{"compound": "BeGeO3", "space_group": "Aem2", "method": "r2SCAN", "volume [Å³/atom]": 11.4}
{"compound": "ZnHgI4", "space_group": "I4_1cd", "method": "r2SCAN", "volume [Å³/atom]": 41.7}
{"compound": "Hf4BiS3", "space_group": "P-6m2", "method": "r2SCAN", "volume [Å³/atom]": 18.8}
{"compound": "Ca4MgS5", "space_group": "Immm", "method": "r2SCAN", "volume [Å³/atom]": 22.0}
{"compound": "In2ZnGeN4", "space_group": "I-4", "method": "r2SCAN+rVV10", "volume [Å³/atom]": 13.2}
{"compound": "VSn5O3", "space_group": "P2_1", "method": "r2SCAN", "volume [Å³/atom]": 23.9}
{"compound": "SnLu4Ge2O12", "space_group": "C2/m", "method": "HSE06", "volume [Å³/atom]": 11.7}
{"compound": "Ga5N4", "space_group": "Pm", "method": "r2SCAN", "volume [Å³/atom]": 12.5}
{"compound": "InSbSeS2", "space_group": "R-3m", "method": "r2SCAN+rVV10", "volume [Å³/atom]": 24.4}
{"compound": "Al3Ga5As8", "space_group": "P-4", "method": "HSEsol", "volume [Å³/atom]": 22.4}
{"compound": "Pd2ScGe", "space_group": "Fm-3m", "method": "r2SCAN", "volume [Å³/atom]": 16.0}
{"compound": "Mn2As", "space_group": "P4/nmm", "experimental value": "volume 14.86 Å³/atom (diffraction)", "method": "r2SCAN", "volume [Å³/atom]": 15.7}